DFT results

Y6ScInN8 (R-3m), -3% biaxial strain in the (10-10) plane by DFT-PBEsol => lattice constant a 3.416 angstrom, c-axis length 63.77 angstrom, crystal density 6.384 g/cm³, average nearest-neighbor distance 2.326 angstrom, shortest Y–X distance (X in the first shell) 2.328 angstrom, maximum first-shell bond length around yttrium 2.433 angstrom
Ti₈CN₇ (Cmmm, orthorhombic), +1% biaxial strain in the (001) plane by GFN1-xTB (tight binding) => volume 9.4 Å^3/atom
AlGa₃O₆ (Cm, monoclinic), +1% uniaxial strain along [001] by GFN1-xTB (tight binding) => E(ε) − E(0) 0.591 meV atom⁻¹, axial stress under uniaxial loading (tensile positive) 1.723 GPa
TiPdSi₂ (Pmc2₁, orthorhombic) by DFT-PBEsol => DOS within ~0.2 eV of E_F 0.428 states/eV per atom
CdHgTe2 (P3m1), -3% uniaxial strain along [11-20], other dimensions held by PET-OMAD-S (machine-learned potential) => E(ε) − E(0) 5.731 meV atom⁻¹, axial stress under uniaxial loading (tensile positive) -1.818 GPa
Ga2AlAs3 (Imm2), +1.6% uniaxial strain along [010], other dimensions held by HSE06@PBE => calculated minimum direct energy gap 1.217 eV
Al₂NP (P3m1, trigonal) by PET-OMAD-S (machine-learned potential) (remark: without LO-TO splitting) => highest phonon wavenumber at q = 0 (without LO–TO splitting) 655 cm⁻¹
WMo₂ReS₈ (Pmm2, orthorhombic) by MACE-MPA-0 (machine-learned potential) (remark: doubtful: it includes the strain energy of another functional's geometry) => ΔE_f -0.73 eV per atom
Ga4AlAs5 (I-4m2) by GFN1-xTB (tight binding) => Debye temperature from elastic constants 279.0 K
HfGe₂SiO₈ (Cmmm, orthorhombic), +3.6% uniaxial strain along [010], other dimensions held by MACE-MPA-0+D3(BJ) (machine-learned potential) => E(ε) − E(0) 17.96 meV atom⁻¹, axial stress under uniaxial loading (tensile positive) 15.27 GPa
Sr₂HfSnO₆ (P4/m, tetragonal), -1% biaxial strain in the (001) plane by DFT-PBEsol => calculated minimum direct energy gap 4.152 eV
ScLuTa₂O₈ (P2, monoclinic), +3% uniaxial strain along [001], other dimensions held by PET-OMat-S (machine-learned potential) => E(ε) − E(0) 9.709 meV atom⁻¹, axial stress under uniaxial loading (tensile positive) 8.306 GPa
Ge₅Si₃ (P3m1, trigonal) by HSE06@PBE => calculated band gap E_g 0.95 eV
Al2PAs (R3m), -0.5% biaxial strain in the (0001) plane by GFN1-xTB (tight binding) => volume 21.3 Å^3/atom
fcc tin by GFN1-xTB (tight binding) => volume 20.1 Å^3/atom [experiment: Sn (I41/amd): volume = 27.05 Å³/atom (diffraction)]
CuAgIn₅Sn (P4mm, tetragonal) by DFT (LDA) => calculated band gap E_g 0.00 eV
Cd₅HgTe₆ (P3m1, trigonal) by MACE-MPA-0 (machine-learned potential) => c44 10.05 GPa
skutterudite NaCo₄Sb₁₂ by PET-OMat-S (machine-learned potential) => compression modulus 80 GPa
TiCoNiSi3 (R3m) by PET-OMat-S (machine-learned potential) => ΔE_f -0.52 eV per atom
4H-silicon carbide (P6₃mc, hexagonal), +2% uniaxial strain along [11-20] by RPBE+D3 => lowest ω_opt(Γ) (< 0 if imaginary) 189.7 cm⁻¹
SnGeSi (Cm), +1.6% biaxial strain in the (100) plane by DFT-PBE => maximum first-shell bond length around tin 2.797 angstrom, perpendicular strain ε_⊥ along the (100) normal -1.057 %
Ge₃Si₃N₈ (P6̄, hexagonal), -3% biaxial strain in the (0001) plane by HSE06@PBE => calculated minimum direct energy gap 5.027 eV
NbAg (P4/mmm, tetragonal), -3% biaxial strain in the (001) plane by DFT-PBEsol => lattice constant a 2.660 angstrom, c-axis length 4.614 angstrom, crystal density 10.21 g/cm³, average nearest-neighbor distance 2.660 angstrom, shortest Ag–X distance (X in the first shell) 2.660 angstrom, maximum first-shell bond length around silver 2.977 angstrom
NiSnP₂O₈ (C2/m, monoclinic) by PET-OMat-S (machine-learned potential) (remark: without LO-TO splitting) => highest phonon wavenumber at q = 0 (without LO–TO splitting) 1170 cm⁻¹